{"formula": "TlRhS2", "sg": "R-3m", "xc": "r2SCAN+rVV10", "elastic shear modulus [GPa]": 30, "elastic modulus [GPa]": 79}
{"formula": "Pr2Ti3O8Cl2", "sg": "Pbcn", "xc": "r²SCAN", "formation energy from the elements [eV atom⁻¹]": -3.35}
{"formula": "BeF₂", "sg": "R3̄m, rhombohedral", "xc": "HSE", "calculated E_g^dir [eV]": 10.25}
{"formula": "ZnGa₂SnN₄", "sg": "Pc, monoclinic", "xc": "DD-r2SCANH with spin-orbit coupling", "calculated band gap [eV]": 2.47}
{"formula": "YBi₃O₆", "sg": "Ia3̄, cubic", "xc": "r²SCAN", "atomic volume [A^3/atom]": 16.5}
{"formula": "alpha-cristobalite SiO2", "sg": "P41212", "xc": "derived from HSE06, and from the study of self-trapping (r2SCAN, with the carrier's self-interaction removed)", "calculated band-gap energy reduced by the depth of the small hole polaron level [eV]": 5.64}
{"formula": "Ca2MgPd13Si2", "sg": "P4mm", "case": "interstitial H", "xc": "r²SCAN", "E_bind (single H interstitial) [eV]": 0.63, "ΔV on adding one H atom [Å³]": 1.9, "difference in total cell magnetic moment (with minus without one interstitial H atom) [μB]": 0.00}
{"formula": "LiInO₂", "sg": "Pmm2, orthorhombic", "xc": "HSE", "calculated E_g^dir [eV]": 3.38, "calculated SOC-corrected band gap [eV]": 2.92, "experiment": "LiInO2 (tetragonal, I41/amd): band gap 4.0 eV (powder, UV-vis diffuse reflectance)"}
{"formula": "Co₁₂Zn₃InN₃", "sg": "R3m, rhombohedral", "xc": "r²SCAN", "elastic shear modulus [GPa]": 91, "elastic modulus [GPa]": 235}
{"formula": "In", "sg": "Cmcm, orthorhombic", "xc": "r2SCAN+rVV10", "elastic shear modulus [GPa]": 11, "elastic modulus [GPa]": 30, "experiment": "In (A6 (tetragonal), I4/mmm): shear modulus 3.63 GPa; In (A6, I4/mmm): Young's modulus 10.6 GPa"}
{"formula": "Zr₄Mn₃Fe₃Ni₂", "sg": "P6̄m2, hexagonal", "xc": "r²SCAN", "largest atomic magnetic moment [μB]": 3.16, "J_s [T]": 0.86, "magnitude of the spin polarization at the Fermi level [%]": 9, "energy of the lowest non-ferromagnetic order relative to the ferromagnetic state [meV per magnetic atom]": 4}
{"formula": "Rb₂Ta₂MoTeO₁₂", "sg": "C2, monoclinic", "xc": "HSE", "net magnetization [μB/atom]": 0.00}
{"formula": "Pd3As", "sg": "Pnma", "case": "(011) surface", "xc": "r²SCAN", "non-dissociative H₂ adsorption energy with the r2SCAN functional [eV]": -0.23}
{"formula": "HoNi₄Au(111)", "sg": "F4̄3m, cubic", "xc": "RPBE", "nitrogen adsorption energy calculated with the RPBE functional [eV]": -0.73}
{"formula": "Ni₃RhSe₈(101̄1)", "sg": "R3̄, rhombohedral", "xc": "r²SCAN", "specific surface energy [J/m2]": 0.44}
{"formula": "NiSi₂", "sg": "Fm3̄m, cubic", "case": "H at an interstitial site (Hᵢ)", "xc": "r²SCAN", "difference in total cell magnetic moment (with minus without one interstitial H atom) [μB]": 0.00}
{"formula": "Ca₃MnN₃", "sg": "R3̄c, rhombohedral", "xc": "r²SCAN", "mass per unit volume [g/cc]": 3.25, "decomposition energy (negative if stable) [meV per atom]": 137, "cohesive energy [eV atom⁻¹]": 4.31, "D(E_F) [per eV per atom]": 0.22}
{"formula": "Ti₂V₄C₅", "sg": "C2/m, monoclinic", "xc": "r²SCAN", "formation energy from the elements [eV atom⁻¹]": -0.79}
{"formula": "PrNdF₆", "sg": "Pmc2₁, orthorhombic", "xc": "r2SCAN (on a learned potential's structures, which DFT didn't relax again where its forces were small, with any size correction from that potential's own relaxations)", "3D percolation barrier for vacancy-mediated F migration [eV]": 0.33}
{"formula": "trigonal Te", "sg": "P3121", "xc": "HSE", "calculated E_g^dir [eV]": 0.63, "calculated SOC-corrected band gap [eV]": 0.38, "experiment": "band gap 0.33 eV (hexagonal), band gap 0.33 eV (0 K)"}
{"formula": "Be₂GaPN₄", "sg": "Pc, monoclinic", "xc": "r²SCAN", "net magnetization [μB/atom]": 0.00}
{"formula": "Li2Nb3O6H", "sg": "P-6m2", "xc": "r²SCAN", "bulk modulus [GPa]": 178}
{"formula": "TiSi2", "sg": "I41/amd", "xc": "r²SCAN", "net magnetization [μB/atom]": 0.00}
{"formula": "Hf₃Ni₃Pt₉In", "sg": "P6̄m2, hexagonal", "xc": "r²SCAN", "remark": "the magnetic order is undecided", "largest atomic magnetic moment [μB]": 0.35, "J_s [T]": 0.04, "magnitude of the spin polarization at the Fermi level [%]": 72, "energy of the lowest non-ferromagnetic order relative to the ferromagnetic state [meV per magnetic atom]": 4}
{"formula": "Sc₂Hf₇N₁₀", "sg": "C2/m, monoclinic", "xc": "r²SCAN", "formation energy from the elements [eV atom⁻¹]": -2.01}
{"formula": "CaSiN2", "sg": "P212121", "xc": "HSEsol", "calculated E_g^dir [eV]": 4.61, "mass per unit volume [g/cc]": 3.31, "decomposition energy (negative if stable) [meV per atom]": -70, "experiment": "CaSiN2 (orthorhombic, Pbca): optical gap 4.16 eV (powder, diffuse reflection spectrum)"}
{"formula": "PbSe", "sg": "Cmcm, orthorhombic", "xc": "HSE", "calculated E_g^dir [eV]": 1.22, "calculated SOC-corrected band gap [eV]": 0.72, "experiment": "PbSe (cubic, Fm-3m): band gap 0.28 eV (direct); PbSe (rocksalt, Fm-3m): smallest direct gap 0.29 eV (300 K)"}
{"formula": "Cs₆K₆Ge₈Ta₆Si₄O₄₅", "sg": "P1, triclinic", "xc": "HSE", "calculated band gap [eV]": 4.75}
{"formula": "MgZnSi₂As₄", "sg": "I4̄, tetragonal", "xc": "r2SCAN+rVV10", "formation energy from the elements [eV atom⁻¹]": -0.32}
{"formula": "LaAl₂N₃", "sg": "Cmc2₁, orthorhombic", "xc": "r2SCANh", "formation energy from the elements [eV atom⁻¹]": -1.59}
{"formula": "Co₃GaB", "sg": "Pm3̄m, cubic", "xc": "r²SCAN", "largest atomic magnetic moment [μB]": 1.08, "J_s [T]": 0.00, "magnitude of the spin polarization at the Fermi level [%]": 0.00, "energy of the lowest non-ferromagnetic order relative to the ferromagnetic state [meV per magnetic atom]": -7}
{"formula": "VO[BO₂F(OH)]", "sg": "P1̄, triclinic", "xc": "r2SCAN+U+rVV10", "formation energy from the elements [eV atom⁻¹]": -2.19}